NiSiS (space group Pca2_1); r²SCAN; volume 14 Å³/atom
tetragonal TlSe (space group I4/mcm); GGA-PBE; volume 30 Å³/atom [measured: volume = 28.02 Å³/atom (diffraction)]
UHfTa2C4 (space group P6_3/mmc); r²SCAN; volume 12 Å³/atom
Ca3Pt2Sn3 (space group P-62m); r²SCAN; volume 24 Å³/atom
cubic cesium iodide; GGA-PBE; volume 51 Å³/atom [measured: volume = 47.62 Å³/atom (diffraction)]
Rb2Mg2AsP (space group Amm2); r2SCAN+rVV10; volume 29 Å³/atom
Hf2IrGe (space group Cmc2_1); r²SCAN; volume 18 Å³/atom
Cs3F (space group Pm-3m); r2SCAN+rVV10; volume 56 Å³/atom
Fe6SiP2 (space group P-6); GGA-PBE; volume 11 Å³/atom
NiF3 (nickel trifluoride) (space group C2/c); r2SCAN+U; volume 11 Å³/atom
Gd2Th5O13 (space group P1); r²SCAN; volume 15 Å³/atom
Cs2CoCl4 (cesium tetrachlorocobaltate(II)) (space group Pnma); r²SCAN; volume 33 Å³/atom
BaMnON (space group Cmcm); r²SCAN; volume 17 Å³/atom
Sr2LuNbO6 (space group I4mm); r²SCAN; volume 14 Å³/atom
K3La3Te2S4 (space group P-3m1); r2SCAN+rVV10; volume 32 Å³/atom
Ca3Pr6Cu2Bi9 (space group P-3); GGA-PBE; volume 33 Å³/atom